Calculated properties

CCdFO3Rb (P-6m2), at the lattice parameters of KCdCO3F by PBEsol+D3(BJ) → theoretical bandgap energy 2.1 eV; vs measured: unstrained CCdFO3Rb (P-6m2): optical gap 5.05 eV (powder, diffuse reflectance)
Se4Te2W3 (Cm), at 4.5 gigapascals by r2SCAN+rVV10 → theoretical bandgap energy 0.0 eV
Ru-Pt compound Ru3Pt (Imm2), at the lattice parameters of Ru3Ni by r2SCAN meta-GGA → theoretical bandgap energy 0.0 eV
Sr6IrO (P-31m) by DFT-LDA → theoretical bandgap energy 0.0 eV
tungsten titanium molybdenum sulfide (W2TiMoS8) (Pmm2) by r2SCAN+rVV10 → theoretical bandgap energy 0.0 eV
Ag-Cu-Al compound AgCu2Al4 (R-3m), at 4 gigapascals by r2SCAN meta-GGA → theoretical bandgap energy 0.0 eV
Mn3FeCoGe3 (P6322) by r2SCAN meta-GGA → theoretical bandgap energy 0.0 eV
SSb2SeTe (C2/m), biaxially strained by -3% in the (100) plane by rev-vdW-DF2 → theoretical bandgap energy 0.0 eV